{"compound": "(100) PrTeCl surface", "space_group": "P4/nmm", "system": "6.6 Å thick film", "method": "GGA-PBEsol", "maximum site-projected spin moment [μ_B]": 2.082}
{"compound": "(101) ordered Ba2As0.5P0.5 surface", "space_group": "P4/mmm", "system": "13.2 Å thick film", "method": "WC", "remark": "doubtful: it includes the strain energy of another functional's geometry", "γ_surf [J/m2]": 0.39}
{"compound": "ordered Hf0.5Zr0.25Ti0.25Se2", "space_group": "P2", "system": "2D sheet, 2-layer stack", "method": "HSE06+D3", "cleavage energy Ecl [J/m2]": 0.27}
{"compound": "Ca2Pd2Bi", "space_group": "C2/c", "method": "r²SCAN", "mean atomic volume [A^3/atom]": 23.4}
{"compound": "ZrNbN2", "space_group": "P63mc", "method": "PET-OMAD-S (machine-learned potential)", "C44 [GPa]": 167.8, "ν_VRH": 0.289}
{"compound": "Ba4Zn2AsP3", "space_group": "P1", "method": "N12", "remark": "doubtful: it includes the strain energy of another functional's geometry", "formation energy per atom [eV per atom]": -0.78}
{"compound": "Zr4InSiC2", "space_group": "P-6m2", "system": "(11-20) surface, 5.0 Å film", "method": "HSE06", "computed band gap [eV]": 0.00}
{"compound": "CrSnO2", "space_group": "P63/mmc", "system": "substitutional copper impurity at the chromium site (CuCr), 1-in-8 replacement", "method": "GGA-PBEsol", "maximum site-projected spin moment [μ_B]": 2.545}
{"compound": "Zr4FeGa", "space_group": "P4/mcc", "system": "neutral carbon at an interstitial site (C_i), 24-atom cell, chemical potentials of the pure elements", "method": "rMS-RPBEl", "remark": "doubtful: it includes the strain energy of another functional's geometry", "E_form [eV]": -0.07}
{"compound": "two-layer pseudowollastonite (CaSiO3)", "space_group": "C2/c", "system": "B substituting for Si (site 1 of 2), 1 in 6", "method": "GGA-PBEsol", "substitution energy E_sub [eV]": 3.25}
{"compound": "Sr2FeTaO6", "space_group": "Fm-3m", "system": "neutral missing oxygen atom (VO), simulation box of 30 atoms", "method": "r²SCAN", "remark": "not the ground state", "cell spin magnetic moment [μ_B]": 13}
{"compound": "(11-20) Ca2LaBiO6 surface", "space_group": "R-3", "system": "6.0 Å thick film", "method": "HISS+SOC", "remark": "doubtful: it includes the strain energy of another functional's geometry", "γ_surf [J/m2]": 1.02}
{"compound": "NbAu4", "system": "(0001) thin film, around 12 Å thick, {111} surface in the parent cubic setting, substitutional Ag on the outermost Au sites", "method": "MGGAC", "work function Φ [eV]": 4.36}
{"compound": "(001) IrIn2O6 surface", "space_group": "P42/mnm", "system": "14.7 Å thick film", "method": "GGA-PBEsol", "remark": "doubtful", "work function Φ [eV]": 5.09}
{"compound": "Pb4SnSe4Te", "space_group": "Cm", "measured": "Pb4SnSe4Te (alloy, Fm-3m): band gap 0.14 eV (300 K, handbook value)", "method": "GGA-PBEsol", "remark": "doubtful: it relaxed to a cell whose proportions differ from the given one's by over 8%", "computed band gap [eV]": 0.10}
{"compound": "DyAg2In", "space_group": "Fm-3m", "method": "PBEsol+D3(BJ)+U", "remark": "doubtful: the cells may be in different spin or electronic states, so their differences needn't come from the stated change", "D(E) averaged from about 0.2 eV below to about 0.2 eV above EF [states/eV per atom]": 2.157, "DOS spin polarization near EF [%]": -83.16, "maximum site-projected spin moment [μ_B]": 4.803}
{"compound": "Ge2Si7C", "space_group": "R3m", "system": "neutral Si vacancy (site 1 of 7), 30-atom cell", "method": "r²SCAN", "greatest distance moved by any host atom [Å]": 0.797}
{"compound": "Li2CaHfF8", "space_group": "I-4", "system": "neutral missing fluorine atom (VF) (next to 1 Li), simulation box of 24 atoms", "method": "HSE06", "computed max. energy gap near EF [eV]": 6.505, "computed energy gap between occupied and unoccupied states [eV]": 1.773, "cell spin magnetic moment [μ_B]": 1, "maximum site-projected spin moment [μ_B]": 0.151}
{"compound": "gamma-Ti3O5", "space_group": "C2/c", "system": "substitutional bismuth impurity at the titanium site (BiTi) (site 1 of 2), 1-in-12 replacement", "method": "r²SCAN", "substitution energy E_sub [eV]": 5.93}
{"compound": "(10-10) CaMgCu surface", "space_group": "P-62m", "system": "6.5 Å thick film", "method": "GGA-PBEsol", "γ_surf [J/m2]": 0.86}
{"compound": "InSnBi", "space_group": "P3m1", "system": "neutral Sn-on-Bi antisite, 27-atom cell, from the pure elements", "method": "HSE06", "remark": "doubtful: it includes the strain energy of another functional's geometry", "E_form [eV]": -0.04}
{"compound": "PdAl3", "space_group": "Pnma", "system": "Ge substituting for Al (9-fold site), 1 in 24", "method": "PET-MAD-S 1.6 (machine-learned potential)", "substitution energy E_sub [eV]": 0.68}
{"compound": "YPdNiIn", "system": "(110) film, about 9 Å thick, with Sn for the outermost In", "method": "r²SCAN", "work function Φ [eV]": 3.28}
{"compound": "Zr4CoPd", "space_group": "P4/mcc", "system": "neutral Pd vacancy, 24-atom cell, from the pure elements", "method": "HSE06", "remark": "doubtful: it includes the strain energy of another functional's geometry", "E_form [eV]": 2.76}
{"compound": "Li2NiCuO4", "space_group": "P2/m", "method": "GGA-PBEsol", "D(E) averaged from about 0.4 eV below to about 0.4 eV above EF [states/eV per atom]": 0.188}
{"compound": "Y2RuCo", "system": "(110) film, about 7 Å thick", "method": "HSE06", "D(E) averaged from about 0.2 eV below to about 0.2 eV above EF [states/eV per atom]": 0.584, "DOS spin polarization near EF [%]": -30.43, "maximum site-projected spin moment [μ_B]": 1.789}
{"compound": "Mo4Mn5CrFe2", "space_group": "C2/m", "method": "GGA-PBEsol", "computed band gap [eV]": 0.00}
{"compound": "YIrBi", "space_group": "P31m", "system": "neutral missing iridium atom (VIr) (next to 3 Bi and 6 Y), simulation box of 27 atoms", "method": "r²SCAN", "D(E) averaged from about 0.4 eV below to about 0.4 eV above EF [states/eV per atom]": 0.431}
{"compound": "Sr2Cu4Ga3Sn", "space_group": "P-4m2", "system": "neutral missing gallium atom (VGa) (4-fold site), simulation box of 30 atoms", "method": "SOGGA", "D(E) averaged from about 0.4 eV below to about 0.4 eV above EF [states/eV per atom]": 0.476}
{"compound": "(001) ordered Mg2In2.5Ga0.5 surface", "space_group": "P-1", "system": "13.5 Å thick film", "method": "r²SCAN", "remark": "doubtful", "D(E) averaged from about 0.2 eV below to about 0.2 eV above EF [states/eV per atom]": 0.356}
{"compound": "(010) Cs2CaClI3 surface", "space_group": "Immm", "system": "12.1 Å thick film", "method": "HSE06", "mean nearest-neighbour distance [Å]": 3.202, "vertical distance between the film's topmost and bottommost nuclei [Å]": 9.968, "minimum nearest-neighbour distance [Å]": 2.706}
{"compound": "RuRh4Pt7", "space_group": "P-3m1", "method": "vdW-DF3-opt1", "D(E) averaged from about 0.4 eV below to about 0.4 eV above EF [states/eV per atom]": 1.528}